SnMn2YSi in #63; SevenNet-l3i5 (machine-learned potential); formation energy per atom -0.42 eV/atom
rhombohedral LaFeO3 in R-3c; PET-OMat-S (machine-learned potential); cell volume per atom 12.5 Å^3/atom; vs experiment: LaFeO3 (Pnma): volume 12.14 Å³/atom (275 K, diffraction)